[HSE06] KSbSe2 (P4/mbm): theoretical band gap = 0.0 eV
[HSE06] Cs2HfO3 (Cmcm): theoretical band gap = 5.5 eV
[r2SCANh] ZrP2O6H2 (P-3m1), -1.6% biaxial strain in the (0001) plane: theoretical band gap = 6.1 eV
[HSE06] Zr6C2O (P42/mnm): theoretical band gap = 0.0 eV
[LDA] BiAgS2 (R-3m): theoretical band gap = 0.3 eV; vs measured: BiAgS2 (cubic distorted rocksalt, Fm-3m): optical gap = 0.9 eV (bulk)
[r2SCAN+SOC] ZnPt4Zr2Mg (R-3m), R-3m-ordered, unlike-pair fraction 100%: theoretical band gap = 0.0 eV
[HSE06] NiW3Zr2 (C2), external pressure of 8 GPa: theoretical band gap = 0.0 eV
[HSE06] RuPt6Ni (P4/mmm), on the lattice of RuIr6Ni: theoretical band gap = 0.0 eV
[HSE06] rock-salt InSb (Fm-3m), external pressure of 1 GPa: theoretical band gap = 0.0 eV; vs measured: InSb (zinc blende, F-43m) at ambient pressure: band gap = 0.24 eV
[r²SCAN] tetragonal HfO2: theoretical band gap = 5.3 eV; vs measured: HfO2 (phase not stated): band gap = 6.0 eV
[PBEsol+DMFT] Nb4Ba2LiNaO12 (I4/mmm), external pressure of 6 GPa: theoretical band gap = 0.0 eV
[mBEEF] C8H4Cr2Te8P2 (Cmce): theoretical band gap = 0.7 eV
[PBEsol] CuRhLu2Ge4 (Amm2), using the La2RhCuGe4 cell parameters: theoretical band gap = 0.0 eV
[HSE06+D3(BJ)] TaZrHfS6 (R3): theoretical band gap = 0.0 eV
[HISS+SOC] Ga7AsSb6 (I-4m2): theoretical band gap = 0.8 eV
[HSE06] Sn3HfS7Se (R3m), (0001) in-plane biaxial strain of -1.6%: theoretical band gap = 1.4 eV
[r²SCAN] Mo3Ta4 (C2/m), (001) in-plane biaxial strain of +1%: theoretical band gap = 0.0 eV
[HSE06] Ni3Pt4Pd (I4/mmm), (110) in-plane biaxial strain of +1.5%: theoretical band gap = 0.0 eV
[vdW-DF3-opt1] Hf3Ru4Ge4 (Immm): theoretical band gap = 0.0 eV
[HSE06] AlCu3Ni (I4mm): theoretical band gap = 0.0 eV
[CAM-B3LYP] γ-InSe (R3m), +2.4% biaxial strain in the (10-10) plane: theoretical band gap = 3.4 eV; vs measured: unstrained InSe (γ, R3m): band gap = 1.25 eV (single crystal, 298 K, PL peak energy, exfoliated multilayer flake about 20 nm thick, photoluminescence)
[r2SCAN+D3(BJ)] Lu2GeTe (I-42d), using the In2GeTe cell parameters: theoretical band gap = 0.5 eV
[r²SCAN] KLaBr4 (P4/mmm): theoretical band gap = 3.0 eV
[HSE06] GaFeY (P4/nmm): theoretical band gap = 0.0 eV